r²SCAN predicts that alpha-V₂O₅ (Pmmn, orthorhombic) (remark: doubtful: two programs disagree under PBEsol) has a calculated bandgap of 2.20 eV. Measurements on it find an optical gap of 2.38 eV (orthorhombic layered (Pmmn), optical reflectance). HSE12s predicts that monoclinic IrAgCu₃ (Cm, monoclinic) has a calculated bandgap of 0.00 eV. HSE06 predicts that hexagonal Zr₆BSi₂ (P-62m, hexagonal) has a calculated bandgap of 0.00 eV. optB88-vdW predicts that 1T-TaS2 (P-3m1) (+3.6% uniaxial strain along [11-20], other dimensions held) has a calculated bandgap of 0.00 eV.